DFT results

We ran GW (G0W0@PBE) on Cd2Cl6Mg (C2/m, no. 12) and found that its computed minimum direct energy gap is 5.913 eV.
When AsB4BiSb2 (Amm2, no. 38) (-1.6% biaxial strain in the (001) plane) is calculated with DFT-LDA, the computed minimum direct energy gap is 0.547 eV.
When BaGeLi2SSe2Te (Cm, no. 8) is calculated with HSE, the computed minimum direct energy gap is 1.992 eV.
When Ti5S4Se6 (C2/m) (on the lattice of Hf5S4Se6) is calculated with HSE06+D3(BJ), the computed minimum direct energy gap is 0.921 eV.
We ran HSE12 on C2Cl6Zn (P21/c, no. 14) (at 2 GPa) and found that its computed minimum direct energy gap is 5.227 eV.
We ran HSE on MgZnPb4Sn2Se4S4 (Pm) (at 2 GPa) and found that its computed minimum direct energy gap is 0.826 eV.
We ran GLLB-SC on chalcopyrite cadmium germanium phosphide (+4.5% biaxial strain in the (001) plane) and found that its computed minimum direct energy gap is 1.109 eV. Experiment gives unstrained CdGeP2 (I-42d) a band gap of 1.8 eV.
When Cd3SeTe4Zn2 (Cm, no. 8) (at 1.5 GPa) is calculated with vdW-DF, the computed minimum direct energy gap is 0.861 eV.
We ran DD-RSH-CAM on In4P3As (R3m) and found that its computed minimum direct energy gap is 1.006 eV.
We ran r2SCANh on Li2Y2SiS6 (Cc) and found that its computed minimum direct energy gap is 3.465 eV.
We ran PBEsol+SOC on Rb2CaH4 (I4/mmm) and found that its computed minimum direct energy gap is 3.107 eV.
We ran HSE06+D3(BJ) on C8H5ClN4 (P-1) (-0.5% biaxial strain in the (001) plane) and found that its computed minimum direct energy gap is 3.952 eV.
We ran r2SCAN+D3(BJ) on C2N4O4S3 (C2/c, no. 15) and found that its computed minimum direct energy gap is 1.943 eV.
We ran HSE06+D3(BJ) on C4H4GaI3N2 (P-1, no. 2) (+1.6% biaxial strain in the (001) plane) and found that its computed minimum direct energy gap is 3.369 eV.
When Sr2YTaO6 (P21/c) (at 8 GPa) is calculated with GGA-PBEsol, the computed minimum direct energy gap is 3.993 eV. Experimentally, Sr2YTaO6 (P21/c) at ambient pressure has a band gap of 4.7 eV (powder, diffuse reflectance).
We ran HSE06@PBE on Ge2SiN4 (Fd-3m) (-2.25% biaxial strain in the (001) plane, other dimensions held) and found that its computed minimum direct energy gap is 2.964 eV.